Computed values

alpha-Ta5Si3 in I4/mcm by DFT-r2SCAN => a-axis length 6.526 Å, cell length c 11.86 Å [measured: a = 6.516, c = 11.873 Å (experimental value quoted from Jiang and Junru 1988)]
2H-molybdenum(IV) selenide in P6_3/mmc, #194, Au-on-Mo substitution (AuMo), 25% Au doping by r2SCAN+D3(BJ) => a-axis length 3.329 Å, cell length c 13.18 Å, average nearest-neighbor distance at the 6-coordinate dopant site 2.773 Å, relative change in volume per atom 3.299 %
La2BiTe in R-3m, #166, Se-on-Te substitution (SeTe), 1 of 7 replaced by DFT-r2SCAN => a-axis length 4.641 Å, cell length c 22.64 Å, average nearest-neighbor distance at the 6-coordinate dopant site 3.180 Å, relative change in volume per atom -1.225 %
KLiCu2Cl4 in I222, #23 by DFT-HSE06 => a-axis length 6.473 Å, lattice parameter b 7.594 Å, cell length c 8.197 Å, crystal density 2.596 g/cc, mean nearest-neighbour distance 2.327 Å
M-gadolinium orthotantalate, Al-on-Ta substitution (AlTa), 1 of 4 replaced by DFT-PBEsol => a-axis length 7.029 Å, lattice parameter b 10.97 Å, cell length c 5.055 Å, average nearest-neighbor distance at the 4-coordinate dopant site 1.810 Å, relative change in volume per atom -1.152 %
Cd3HgZn2S6 in P3m1, #156 by DFT-r2SCAN => a-axis length 8.064 Å, cell length c 20.00 Å
Ga6PAs5 in P31m, #157, S-on-As substitution (SAs) (site 2 of 2), 1 of 15 replaced by DFT-r2SCAN => a-axis length 6.908 Å, cell length c 6.502 Å, average nearest-neighbor distance at the 4-coordinate dopant site 2.483 Å, relative change in volume per atom 0.424 %
La2Cu3MnGe4 in C222, #21, Si-on-Ge substitution (SiGe) (site 1 of 3), 1 of 12 replaced by DFT-r2SCAN => a-axis length 6.012 Å, lattice parameter b 6.030 Å, cell length c 10.20 Å, average nearest-neighbor distance at the 4-coordinate dopant site 2.414 Å, relative change in volume per atom -0.482 %
orthorhombic lanthanum orthotantalate, In-on-Ta substitution (InTa), 1 of 4 replaced by DFT-HSE06 => a-axis length 3.940 Å, lattice parameter b 14.56 Å, cell length c 5.796 Å, average nearest-neighbor distance at the 6-coordinate dopant site 2.146 Å, relative change in volume per atom 1.162 %
NiTa2O6 in P42/mnm, Mn substituting for Ta, 1 in 8 by DFT-r2SCAN => a-axis length 4.684 Å, cell length c 9.017 Å, average nearest-neighbor distance at the 6-coordinate dopant site 1.922 Å, relative change in volume per atom -2.561 %
In3GaAs3Sb in Pmm2, #25 by DFT-r2SCAN => a-axis length 4.314 Å, lattice parameter b 8.678 Å, cell length c 6.094 Å
Sc3Hf4Zr4 in P-1 by DFT-r2SCAN => a-axis length 3.202 Å, lattice parameter b 4.505 Å, cell length c 17.92 Å
strontium nickelate in Pnma, #62 by DFT-r2SCAN => a-axis length 5.322 Å, lattice parameter b 7.589 Å, cell length c 5.381 Å, crystal density 5.940 g/cc, mean nearest-neighbour distance 2.021 Å, minimum atomic pair distance r_min 1.908 Å
Ba5GaSi2 in Fmmm, #69, K-on-Ba substitution (KBa) (13-fold site), 1 of 20 replaced by DFT-r2SCAN => a-axis length 11.99 Å, lattice parameter b 12.09 Å, cell length c 17.14 Å, average nearest-neighbor distance at the 13-coordinate dopant site 4.007 Å, relative change in volume per atom -0.245 %
CaCo2BP in I4mm, #107, Pd-on-Co substitution (PdCo), 1 of 10 replaced by DFT-r2SCAN => a-axis length 3.627 Å, cell length c 10.43 Å, average nearest-neighbor distance at the 4-coordinate dopant site 2.231 Å, relative change in volume per atom 2.172 %
CdInSbS in R3m, Cu substituting for Cd, 1 in 7 by DFT-r2SCAN => a-axis length 4.364 Å, cell length c 21.47 Å, average nearest-neighbor distance at the 4-coordinate dopant site 2.467 Å, relative change in volume per atom -3.117 %
ZnO in F-43m, As substituting for O, 1 in 16 by DFT-r2SCAN => a-axis length 4.626 Å, average nearest-neighbor distance at the 4-coordinate dopant site 2.329 Å, relative change in volume per atom 4.249 %
Ba3InO in R-3m, #166, Zn-on-In substitution (ZnIn), 1 of 7 replaced by DFT-r2SCAN => a-axis length 7.772 Å, cell length c 9.539 Å, average nearest-neighbor distance at the 12-coordinate dopant site 3.918 Å, relative change in volume per atom -0.242 %
GaAl3AsSb3 in P3m1, #156 by DFT-r2SCAN => a-axis length 4.276 Å, cell length c 14.08 Å
A15 Mo3Ir, Pb-on-Ir substitution (PbIr), 25% Pb doping by DFT-r2SCAN => a-axis length 5.016 Å, average nearest-neighbor distance at the 12-coordinate dopant site 2.871 Å, relative change in volume per atom 2.963 %
Ti4Co7Ge3Si3 in R3m, #160, Au-on-Co substitution (AuCo) (12-fold site), 1 of 14 replaced by DFT-r2SCAN => a-axis length 10.70 Å, cell length c 6.568 Å, average nearest-neighbor distance at the 12-coordinate dopant site 2.653 Å, relative change in volume per atom 2.353 %
CrNi3Te4 in P-43m, #215 by DFT-PBEsol => a-axis length 5.585 Å
YCu4Ga6 in P-6m2, #187, Si-on-Ga substitution (SiGa) (12-fold site), 8.33% Si doping by DFT-r2SCAN => a-axis length 6.965 Å, cell length c 3.959 Å, average nearest-neighbor distance at the 12-coordinate dopant site 2.785 Å, relative change in volume per atom -0.457 %
Ti2Ni2Ag in P4/mbm by DFT-r2SCAN => a-axis length 6.938 Å, cell length c 2.931 Å